Compound  measured  Theory  Lattice constant a [Å]  Lattice constant b [Å]  Lattice constant c [Å]  Density [g/cm³]  Mean distance to the nearest neighbour [Å]  Shortest distance between two atoms [Å]
C49-TiSi2  density 3.85 g/cm³ (C49, X-ray); TiSi2 (Cmcm): a = 3.55, b = 13.49, c = 3.55 Å (film, X-ray diffraction, on the paper's own axes)  DFT-PBEsol  3.517  13.35  3.556  4.139  2.486  2.393